Calculated properties

[r2SCAN+U] potassium trifluoromanganate (KMnF₃) (Pnma, orthorhombic): atomic volume = 14.7 Å³/atom [observed: KMnF3 (Pm-3m): volume 14.68 Å³/atom (240 K, diffraction)]
[DFT-r2SCAN] Y₂Pd₉Zn (P4/mmm, tetragonal): color coordinate L* = 77, a* = -4, color parameter b* = -7, C* value in CIELAB color space = 8
[r2SCAN+rVV10] C17H15NO4 (P-1): electron occupation of the 2p subshell per nitrogen atom = 3.3, normalized first moment of the occupied N 2p projected density of states about the VBM = -6.63 eV
[DFT-r2SCAN] CeRuAsO (P4/nmm, tetragonal): optical reflectivity R at 450 nm = 34 %, optical reflectivity R at 550 nm = 40 %, optical reflectivity R at 633 nm = 45 %, optical reflectivity R at 650 nm = 46 %